Calculated properties

Al5P2AsSb2 (space group No. 119) by GAM => me* 0.27 m_e
MgAg5 (space group No. 189) by HSE06 => enthalpy of formation -0.1 eV/atom
WTeSe4 (space group No. 10) by r2SCAN+rVV10 (remark: doubtful: the cell and its end members may not have kept one structure) => formation energy referenced to the R-3m phases of TeSe2 and WSe2 79.28 meV per atom
K3RbBeP2 (space group No. 160) by r²SCAN => unit cell dimension a 5.663 Å, c 25.09 Å, mass per unit volume 1.957 g/cc, average nearest-neighbor distance ⟨dNN⟩ 2.745 Å
Be4HgS5 (space group No. 160) by PBEsol (remark: doubtful) => direction-averaged optical dielectric constant 6.276, direction-averaged n(0) 2.505
SrCr2C2 (space group No. 139), -1% biaxial strain in the (001) plane by r²SCAN => unit cell dimension a 3.640 Å, c 10.86 Å, mass per unit volume 4.979 g/cc, average nearest-neighbor distance ⟨dNN⟩ 2.236 Å, shortest Sr nearest-neighbour distance 3.197 Å, maximum first-shell Sr–neighbour separation r_max 3.640 Å
BaSr (space group P-3m1) by PBEsol => volume per atom 55 Å³/atom
BaSr2Cd2O5 (space group No. 12) by r²SCAN => wavenumber of the lowest-lying optical phonon at the Brillouin zone centre (negative if imaginary) -52.80 cm⁻¹, direction-averaged optical dielectric constant 4.343, direction-averaged n(0) 2.084
Ga4BiAs3 (space group No. 215) by r²SCAN => wavenumber of the lowest-lying optical phonon at the Brillouin zone centre (negative if imaginary) 58.71 cm⁻¹, lattice thermal conductivity (κxx + κyy + κzz)/3 at room temperature 15.89 W m⁻¹ K⁻¹, mean phonon thermal conductivity κph at room temperature, excluding phonon-isotope scattering 16.09 W m⁻¹ K⁻¹
AgCu2SbSe4 (space group No. 121) by WC => calculated energy band gap 0.0 eV
Pt2Cu3 (space group R-3m), +1.2% biaxial strain in the (0001) plane by r²SCAN => calculated energy band gap 0.0 eV
BaYCuS3 (space group No. 63), +3.38% shear strain between [001] and [010] by HSE06 => calculated direct band gap 2.397 eV, E(ε) − E(0) 0.807 meV per atom, shearing stress 0.352 GPa
Hf2ZrS2Se4 (space group No. 12), -3% biaxial strain in the (001) plane, other dimensions held by rVV10 => E(ε) − E(0) 14.37 meV per atom, mean in-plane stress σ∥ (positive = tensile) -3.344 GPa
RbAgZnS2 (space group No. 15) by r2SCAN+D4+SOC => volume per atom 24 Å³/atom
HfPtPdCu (space group No. 119), +2.4% biaxial strain in the (001) plane by PBEsol (remark: doubtful) => E(ε) − E(0) 13.61 meV per atom
rutile SnO2, +2.4% uniaxial strain along [001] by LDA => volume per atom 12 Å³/atom; vs lab value: unstrained SnO2 (P42/mnm): volume 11.97 Å³/atom (diffraction)
1T-TaS2, +2.4% uniaxial strain along [11-20] by r2SCAN+D3(BJ) (remark: without LO-TO splitting) => highest-frequency Γ mode without LO–TO splitting 378 cm⁻¹; vs lab value: unstrained TaS2 (2H, P63/mmc): highest zone-centre phonon 404 cm⁻¹ (single crystal, 300 K, Raman spectroscopy)
La3YAl4S12 (space group No. 6) by PBEsol => wavenumber of the lowest-lying optical phonon at the Brillouin zone centre (negative if imaginary) 79.70 cm⁻¹, direction-averaged optical dielectric constant 8.080, direction-averaged n(0) 2.842
Cd3Cu (space group Pmm2) by PET-OMAD-S (machine-learned potential) (remark: without LO-TO splitting) => highest-frequency Γ mode without LO–TO splitting 182 cm⁻¹
CsNa4Cl5 (space group No. 71) by PET-OMat-S (machine-learned potential) => volume per atom 28 Å³/atom
CsKSe (space group P42/mmc), on the lattice of CsRbSe by WC => calculated energy band gap 1.6 eV
Ca3ZnO4 (space group No. 221) by PBEsol => refractive index difference ne − no 0.000
MgCdGe2P4 (space group No. 82) by PET-OMat-S (machine-learned potential) (remark: without LO-TO splitting) => highest-frequency Γ mode without LO–TO splitting 365 cm⁻¹
Sn2GeSi (space group No. 5), +2.4% uniaxial strain along [100] by HSE06 (remark: doubtful) => calculated energy band gap 0.4 eV